KDyMo2O8 (Pbcn): calculated and measured properties

Volume
- calculated, DFT-r2SCAN: 15.46 Å³/atom
- measured: 15.23 Å³/atom (100 K, diffraction)